crystal; symmetry; system; method; remark; result; lab value
ordered Ta₀.₅Nb₀.₅O₂(101) surface; I4₁, #80; -; r²SCAN; may be polar; E_surf 1.2 J/m2; -
Ir2AgGa; P4/mmm; -; r²SCAN; -; "shear modulus G 80 GPa; Young's modulus 212 GPa"; -
BaIn₂P₂; P2₁/m, #11; -; G0W0 from r2SCAN, with spin-orbit coupling where it matters, at 300 K; -; G0W0 hole density-of-states effective mass 0.93 m_0; -
Mn₂Fe₃Al₃; Immm, #71; -; r²SCAN; -; "mass density 5.67 g/cm^3; energy relative to competing phases 80 meV/atom; cohesive energy per atom 4.08 eV atom⁻¹; density of states at the Fermi energy 0.50 per eV per atom"; -
Hf₂GaN; P6₃/mmc, #194; temperature: 300, mass of: N, mass: 56.0; Boltzmann equation in the hybrid HSE06, with N's mass set to 56; "without scattering by electrons; metallic, and in good metals electrons carry most of the heat; the lattice part leaves out scattering by electrons, so may be too high"; "average lattice thermal conductivity at room temperature from the Boltzmann transport equation (HSE06, mass of one element changed) 11.87 W/(m K); phonon thermal conductivity κph in the best heat-conducting direction at room temperature from HSE06 Boltzmann transport, with the mass of one atomic species altered 13.11 W/(m K); phonon thermal conductivity κph in the lowest-κ direction at room temperature, from the Boltzmann equation with the HSE06 hybrid functional and a modified mass for one element 9.39 W/(m K); HSE06 BTE anisotropy factor of κ_lat (max/min over directions) at room temperature with the mass of one atomic species changed 1.40; directionally averaged lattice thermal conductivity of the isotopically pure crystal at room temperature from the Boltzmann transport equation using HSE06, with an altered atomic mass for one element 12.06 W/(m K); a-axis phonon thermal conductivity κph at room temperature from HSE06 Boltzmann transport with one element's mass artificially changed 13.11 W/(m K)"; -
CuZnW₂O₈; P1, #1; -; r²SCAN; -; theoretical energy band gap 1.2 eV; -
AgGaSnS4; I-4; -; r2SCAN+rVV10; -; "shear modulus G 17 GPa; Young's modulus 43 GPa"; -
Ni4GaGe3; Pmc21; -; r²SCAN; -; net magnetic moment μ 0.0 Bohr magnetons per atom; -
La3BiS6; P21/m; -; r²SCAN; -; "shear modulus G 33 GPa; Young's modulus 85 GPa"; -
MgGeO3; P21/c; -; HSE; -; theoretical energy band gap 5.0 eV; MgGeO3 (Pbca): optical gap 5.68 eV (polycrystal, 295 K, diffuse reflectance)
Ca2Ta15O32; R-3; -; r²SCAN; -; "mass density 8.92 g/cm^3; energy relative to competing phases 34 meV/atom; cohesive energy per atom 7.33 eV atom⁻¹; density of states at the Fermi energy 0.20 per eV per atom"; -
SrScIO₆; P312, #149; -; an optimally tuned hybrid with spin-orbit coupling; -; theoretical energy band gap 5.6 eV; -